Computed values

compound & symmetry & case & method & remark & result & measured \\
\hline
blue gold (AuIn2) & - & - & GGA-PBEsol & - & DOS within ~0.2 eV of EF 0.347 states/eV per atom; avg. Fermi velocity vF 11.42 10⁵ m/s; Voigt–Reuss–Hill shear modulus 21.99 GPa; Young's modulus (Voigt–Reuss–Hill average) 59.76 GPa; elastic tensor component C11 95.13 GPa; elastic tensor component C12 58.20 GPa & - \\
MoPt & Pm-3m & - & r²SCAN & - & DOS within ~0.2 eV of EF 1.569 states/eV per atom & - \\
ordered Hf0.5Ti0.5Se2 & Cmmm & - & LAK & - & DOS within ~0.2 eV of EF 0.066 states/eV per atom & - \\
SrNi2As2 & I4/mmm & - & GGA-PBE & - & DOS within ~0.2 eV of EF 0.638 states/eV per atom & - \\
Ir2CoNiSi4 & Pm & [001]–[010] shear strain: +1.8% & r²SCAN & doubtful & DOS within ~0.2 eV of EF 0.223 states/eV per atom & - \\
Mo & Im-3m & - & GGA-PBEsol & - & DOS within ~0.2 eV of EF 0.618 states/eV per atom; avg. Fermi velocity vF 8.007 10⁵ m/s; Voigt–Reuss–Hill shear modulus 126.9 GPa; Young's modulus (Voigt–Reuss–Hill average) 330.4 GPa; elastic tensor component C11 491.4 GPa; elastic tensor component C12 172.2 GPa & shear modulus 126 GPa (polycrystal, 293 K), Young's modulus 343 GPa (298 K, wire), C11 464.7 GPa (bcc, single crystal, listed beside 0 K calculations), C12 163 GPa (body-centered cubic, quoted earlier experiment) \\
Mg2CdPb & F-43m & lattice fixed to that of Li2CdPb & PBE+D3(BJ) & - & DOS within ~0.2 eV of EF 0.367 states/eV per atom & - \\
Sc4GeAlC2 & P-6m2 & -3% uniaxial deformation along [0001] & DFT-LDA & - & DOS within ~0.2 eV of EF 0.486 states/eV per atom & - \\
BiSc2InN4 & P4/mmm & lattice fixed to that of YSc2InN4 & GGA-PBEsol & - & DOS within ~0.2 eV of EF 0.140 states/eV per atom; Voigt–Reuss–Hill shear modulus 109.1 GPa; Young's modulus (Voigt–Reuss–Hill average) 278.5 GPa; elastic tensor component C11 391.0 GPa; elastic tensor component C12 113.4 GPa; elastic tensor component C13 118.9 GPa & - \\
A15 Nb3Ir & - & ε_biax = +2.4% in the (001) plane, all other strains zero & r²SCAN & doubtful: the k-mesh, or the interpolation on it, may be too coarse & DOS within ~0.2 eV of EF 0.565 states/eV per atom & - \\
SrRuO3 & Pm-3m & lattice fixed to that of SrHfO3 & GGA-PBEsol & - & DOS within ~0.2 eV of EF 0.382 states/eV per atom; spin polarization near EF -17.29 %; maximum site-projected spin moment 1.713 Bohr magnetons & unstrained SrRuO3 (perovskite, Pnma): ordered moment 1.4 μB (for Ru, neutron diffraction) \\
PdNiGe2 & Pmn21 & +2.25% biaxial strain in the (001) plane & GGA-PBEsol & - & DOS within ~0.2 eV of EF 0.289 states/eV per atom; total energy per atom referenced to zero strain 7.997 meV per atom; ⟨σ∥⟩ (tension positive) 4.074 GPa & - \\
MgSnO2 & P4/mmm & lattice fixed to that of MgCoO2 & GGA-PBEsol & - & DOS within ~0.2 eV of EF 0.066 states/eV per atom & - \\
HfZrTi2N4 & Cmmm & - & r²SCAN & - & DOS within ~0.2 eV of EF 0.414 states/eV per atom & - \\
TaNbS8 & P422 & +1.2% shear strain between [100] and [001] & r²SCAN & - & DOS within ~0.2 eV of EF 0.235 states/eV per atom; total energy per atom referenced to zero strain 0.370 meV per atom; shear stress 0.526 GPa & - \\
ordered Si2.5Ge0.5C2 & Imm2 & ε_biax = -2.25% in the (001) plane & DFT-LDA & - & DOS within ~0.2 eV of EF 0.092 states/eV per atom & - \\
δ-WN & P-6m2 & ε_biax = -2.25% in the (0001) plane, all other strains zero & r²SCAN & - & DOS within ~0.2 eV of EF 0.469 states/eV per atom; avg. Fermi velocity vF 7.693 10⁵ m/s; total energy per atom referenced to zero strain 29.76 meV per atom; ⟨σ∥⟩ (tension positive) -21.75 GPa & - \\
MgAlCH & P4/mmm & under uniaxial strain of +1.5% in the [110] direction, other dimensions fixed & r²SCAN & - & DOS within ~0.2 eV of EF 0.069 states/eV per atom; total energy per atom referenced to zero strain 1.405 meV per atom; applied uniaxial stress (σ > 0 for tension) 3.144 GPa & - \\
ordered Zr0.5Ti0.5Se2 & P2/m & ε_biax = +1.2% in the (100) plane & GGA-PBEsol & - & DOS within ~0.2 eV of EF 0.159 states/eV per atom & - \\
HgGaSSe & - & ultrathin sheet & GGA-PBE & - & DOS within ~0.2 eV of EF 0.379 states/eV per atom & - \\
TaMo3N4 & C2/m & - & r²SCAN & - & DOS within ~0.2 eV of EF 0.407 states/eV per atom & - \\
Ge3C & P3m1 & - & GGA-PBEsol & - & DOS within ~0.2 eV of EF 0.187 states/eV per atom & - \\
FeCoSi4 & R-3m & +2.4% uniaxial deformation along [1-100] & vdW-DF & - & DOS within ~0.2 eV of EF 0.653 states/eV per atom; total energy per atom referenced to zero strain 2.511 meV per atom; applied uniaxial stress (σ > 0 for tension) 2.582 GPa & - \\
TaRuIrCo & Pmmm & - & r²SCAN & - & DOS within ~0.2 eV of EF 0.774 states/eV per atom; avg. Fermi velocity vF 4.106 10⁵ m/s & - \\
CsCl-type FeAl & - & - & GGA-PBEsol & - & DOS within ~0.2 eV of EF 1.104 states/eV per atom; avg. Fermi velocity vF 3.104 10⁵ m/s; spin polarization near EF -74.63 %; maximum site-projected spin moment 0.754 Bohr magnetons & ordered moment 0 μB (for Fe) \\
hexagonal MnTe & - & - & DFT-LDA & doubtful & DOS within ~0.2 eV of EF 0.706 states/eV per atom & - \\
TaWC2 & P3m1 & -3.6% uniaxial deformation along [1-100] & GGA-PBE & - & DOS within ~0.2 eV of EF 0.625 states/eV per atom; avg. Fermi velocity vF 3.194 10⁵ m/s; applied uniaxial stress (σ > 0 for tension) -2.901 GPa & - \\
WAsBr & P-6m2 & - & RPBE & - & DOS within ~0.2 eV of EF 0.746 states/eV per atom & - \\
LiRuIn2 & Fm-3m & - & GGA-PBE & - & DOS within ~0.2 eV of EF 0.524 states/eV per atom; avg. Fermi velocity vF 6.159 10⁵ m/s & - \\
FeB-type YNi & Pnma & - & GGA-PBEsol & - & DOS within ~0.2 eV of EF 0.748 states/eV per atom & - \\
Zr2VRu3Si3 & Amm2 & - & revTPSS & - & DOS within ~0.2 eV of EF 0.588 states/eV per atom; spin polarization near EF 20.36 %; maximum site-projected spin moment 1.028 Bohr magnetons & - \\
Ta3Sb2 & R-3m & - & GGA-PBE & - & DOS within ~0.2 eV of EF 0.601 states/eV per atom & - \\